{"compound": "tetragonal Ge5SiN8", "space_group": "I-4, no. 82", "method": "HSE06@PBE", "theoretical smallest direct gap [eV]": 3.641}
{"compound": "hexagonal HfSiC2", "space_group": "P63mc, no. 186", "method": "GGA-PBE", "average volume per atom [Å3/atom]": 13.3}
{"compound": "trigonal GaB5N3P3", "space_group": "P3m1, no. 156", "system": "external pressure of 1.5 GPa", "method": "GFN1-xTB (tight binding)", "mean density of states in a window of roughly ±0.4 eV centred on EF [states/eV per atom]": 0.093}
{"compound": "monoclinic TiSiC2", "space_group": "Cm, no. 8", "system": "(001) biaxial strain, ε = +0.8%", "method": "r²SCAN", "remark": "doubtful", "electron effective mass m* [m_0]": 5.38}
{"compound": "tetragonal BaSrZr2O6", "space_group": "P4/mmm, no. 123", "system": "(001) biaxial strain, ε = +2.4%", "method": "GGA-PBEsol", "theoretical band gap [eV]": 3.00}
{"compound": "orthorhombic Co3Pd3Ni2", "space_group": "Pmm2, no. 25", "method": "PET-OMat-S (machine-learned potential)", "E_f [eV/atom]": 0.05}
{"compound": "Fe6CoPt5", "space_group": "P4/mmm", "method": "EAM (force field)", "shear modulus (VRH average) [GPa]": 42.90, "Young's modulus E in the Hill approximation [GPa]": 119.6, "elastic tensor component C11 [GPa]": 256.1, "elastic tensor component C12 [GPa]": 175.7, "elastic tensor component C13 [GPa]": 186.2, "elastic tensor component C33 [GPa]": 179.7}
{"compound": "tetragonal Sr2TiPbO6", "space_group": "P4/mmm, no. 123", "method": "r²SCAN", "E_f [eV/atom]": -2.60}
{"compound": "trigonal Mo2Se3Te", "space_group": "P-3m1, no. 164", "system": "P-3m1 atomic arrangement with 6% mixed pairs", "method": "PET-OMat-S+D3(BJ) (machine-learned potential)", "energy relative to the P3m1 ordering with 6% unlike pairs [meV atom⁻¹]": 1.198}
{"compound": "tetragonal SrMg2PAs", "space_group": "P4mm, no. 99", "method": "PET-OMAD-S (machine-learned potential)", "remark": "without LO-TO splitting", "highest Γ-point phonon frequency [cm^-1]": 387}
{"compound": "vanadium(IV) sulfide (VS2)", "system": "freestanding sheet, uniaxial strain εyy = +1.5%, y in-plane and ⊥ shortest lattice vector", "method": "GGA-PBEsol", "remark": "doubtful", "mean density of states in a window of roughly ±0.2 eV centred on EF [states/eV per atom]": 0.449}
{"compound": "orthorhombic HfZrMo2O8", "space_group": "Pmmm, no. 47", "method": "GGA-PBEsol", "E_f [eV/atom]": -2.61}
{"compound": "monoclinic magnesium titanium trioxide (MgTiO3)", "space_group": "C2/c, no. 15", "method": "optB88-vdW", "average volume per atom [Å3/atom]": 12.7, "lab value": "MgTiO3 (R-3): volume 10.26 Å³/atom (diffraction)"}
{"compound": "orthorhombic Ge4S2SeTe", "space_group": "Pmmm, no. 47", "method": "GGA-PBEsol", "E_f [eV/atom]": -0.18}
{"compound": "monoclinic NbVO4", "space_group": "P2/m, no. 10", "method": "GGA-PBE", "remark": "not the ground state", "average volume per atom [Å3/atom]": 11.1}
{"compound": "orthorhombic Ti2VMoSi8", "space_group": "C222, no. 21", "method": "r²SCAN", "mean density of states in a window of roughly ±0.4 eV centred on EF [states/eV per atom]": 0.348}